First-principles data

Task: estimate the DFT (r2SCAN) result for a neutral O vacancy (3-fold site) in MgV₂O₆ (C2/m) (27-atom cell).
Answer: largest atomic shift in the host crystal 0.264 Å

Task: estimate the DFT-PBEsol result for the SrCaTi₂O₆(100) surface (I4̄2m) (10.8 Å film).
Answer: EA 3.73 eV

Q: What does DFT (LDA) give for YPtBi (F4̄3m)?
A: The cell length a is 6.603 Å.
When it is measured, a = 6.65 Å (half-Heusler, powder X-ray diffraction).

Task: estimate the DFT (r2SCAN) result for PtPdSi (Amm2).
Answer: DOS near EF (about ±0.4 eV) 0.202 states/eV per atom

Task: estimate the MACE-MPA-0 (machine-learned potential) result for a neutral Ge-on-Te antisite (next to 6 Sb) in GeSb₂STe₃ (R3m) (28-atom cell, from the pure elements) (remark: doubtful: it includes the strain energy of another functional's geometry).
Answer: defect formation enthalpy ΔHf 1.16 eV

Task: estimate the DFT (LDA) result for CuGeAs (F-43m).
Answer: DOS near EF (about ±0.4 eV) 0.260 states/eV per atom

Q: What does DFT (r2SCAN) give for the beta-TaNO(001) surface (P2₁/c) (10.3 Å film)?
A: The EA is 4.98 eV.

Task: estimate the SevenNet-0 (machine-learned potential) result for a neutral N vacancy in NbMoN₂ (P6̄m2) (48-atom cell, from the pure elements).
Answer: defect formation enthalpy ΔHf -0.47 eV

Q: What does WC give for a neutral N vacancy in δ′-NbN (P6₃/mmc) (36-atom cell)?
A: The DOS near EF (about ±0.4 eV) is 0.294 states/eV per atom.

Q: What does HSE06@PBE give for the (100) surface of HfO2 (P42/nmc) (5.4 Å film)?
A: The ionisation energy is 5.93 eV.

Task: estimate the PBE+D3 result for neutral interstitial S in Cu₂ZnSnS₂Se₂ (Fmm2) (32-atom cell, from the pure elements) (remark: doubtful: it includes the strain energy of another functional's geometry).
Answer: defect formation enthalpy ΔHf 2.04 eV

Task: estimate the WC result for C15 TaV₂.
Answer: DOS near EF (about ±0.4 eV) 1.370 states/eV per atom

Q: What does DFT (r2SCAN) give for HfTiCO (R3m)?
A: The cell length a is 3.151 Å and the cell parameter along the c axis is 15.56 Å.

Q: What does DFT-PBEsol give for a (11-20) film of ScB2 (about 8 Å thick, with Zr for the outermost Sc)?
A: The average distance from each atom to its closest neighbor is 1.982 Å, the geometric thickness (center to center of the outermost atoms) is 6.405 Å and the shortest interatomic distance between a substituted site and the remainder of the film is 2.541 Å.

Task: estimate the DFT (r2SCAN) result for La substituting for Ba (next to 3 S and 3 Se) in Ba3S2Se (P-6m2) (16.7% La).
Answer: cell length a 4.449 Å, cell parameter along the c axis 11.46 Å, ⟨dNN⟩ (dopant site, 6-fold coordination) 3.050 Å and volume change per atom -4.295 %

Task: estimate the GLLB-SC result for a 2D sheet of Sn₄SSe₂Te (Pm) (2 layers).
Answer: theoretical direct band gap 1.015 eV

Q: What does rSCAN give for GaSb (remark: doubtful: the gap is so narrow that the bands may be crossed or inverted)?
A: The theoretical direct band gap is 0.086 eV.
When it is measured, the band gap is 0.7 eV (zincblende, 300 K).

Task: estimate the DFT-PBEsol result for the (010) surface of Ru5Pt (Pmmn) (19.3 Å film).
Answer: theoretical band gap 0.00 eV

Q: What does WC give for the Au₂Cu(0001) surface (P3̄m1) (19.9 Å film) (remark: doubtful: it includes the strain energy of another functional's geometry)?
A: The surface energy γ is 0.84 J m-2.

Q: What does DFT (r2SCAN) give for O substituting for F in alpha-KHF2 (I4/mcm) (1 in 16) (remark: doubtful)?
A: The highest spin moment of any atom is 0.372 Bohr magnetons.

Q: What does PET-OMAD-S (machine-learned potential) give for Mg₂ZnHgSeTe₃ (Pm)?
A: The B0 is 40 GPa.

Task: estimate the PBE+D3(BJ) result for a 2D sheet of tetradymite-type Sb₂SeTe₂ (2 layers).
Answer: ionisation energy 4.71 eV

Q: What does RPBE give for Br at the S position (site 3 of 3) in TaMoS₃Te (P3m1) (1 in 12)?
A: The DOS near EF (about ±0.4 eV) is 0.268 states/eV per atom.

Q: What does DFT (LDA) give for the Ag(101̄1) surface (R3̄m) (7.4 Å film)?
A: The vacuum work function is 4.90 eV.
As measured, Ag (fcc polycrystalline, Fm-3m) has a work function of 4.4 eV (UPS).

Q: What does DFT-PBEsol give for the TaNbC₂(110) surface (P4/mmm) (4.4 Å film)?
A: The vacuum work function is 3.43 eV.

Task: estimate the DFT-PBEsol result for LiSc (P4/mmm).
Answer: DOS near EF (about ±0.4 eV) 1.238 states/eV per atom

Task: estimate the LAK result for Ge7C (P-3m1).
Answer: DOS near EF (about ±0.4 eV) 0.074 states/eV per atom

Q: What does DFT (LDA) give for the (11-20) surface of BAlAsSb (P3m1) (3.8 Å film)?
A: The ionisation energy is 5.27 eV.

Task: estimate the DFT (r2SCAN) result for Si at the Sb position in half-Heusler MgAgSb (1 in 8).
Answer: cell length a 6.449 Å, ⟨dNN⟩ (dopant site, 4-fold coordination) 2.645 Å and volume change per atom -2.618 %

Task: estimate the DFT-PBEsol result for BaSrTi₂O₆ (Fm3̄m).
Answer: theoretical band gap 1.80 eV
When Ba0.5Sr0.5TiO3 (alloy, Pm-3m) is measured, the optical gap is 3.2 eV (film, spin-coated at 8000 rpm on Si, annealed at 850 C, Tauc plot from reflectance).

Q: What does DFT (r2SCAN) give for the (010) surface of GaAl2P3 (Imm2) (5.8 Å film)?
A: The ionisation energy is 5.79 eV.

Q: What does RPBE give for the Ga₃P₂Sb(010) surface (Imm2) (6.1 Å film)?
A: The theoretical band gap is 0.00 eV.
When Ga3P2Sb (alloy, F-43m) is measured, the band gap is 1.7 eV (film, spectroscopic ellipsometry).